First-principles data

YPt5Te (P4/mmm, no. 123)
functional: vdW-DF3-opt2
near-Fermi-level density of states (DOS, window half-width ≈ 0.2 eV): 0.472 states/eV per atom

ZnPbF6 (R-3, no. 148)
functional: MACE-MPA-0 (machine-learned potential)
volume per atom: 15.5 A^3/atom
experiment: volume = 13.86 Å³/atom (diffraction)

Ba2AlO3Br (P4/nmm, no. 129)
functional: evGW0@r2SCAN
calculated VBM–CBM gap: 4.89 eV

VIrPd (P6_3/mmc, no. 194)
functional: PBEsol
C33: 525.0 GPa
C44: 57.09 GPa
ν_VRH: 0.356
longitudinal sound velocity vl (polycrystalline): 5.265 km/s
aggregate shear-wave velocity VS: 2.492 km/s
Debye temperature (elastic): 347.8 K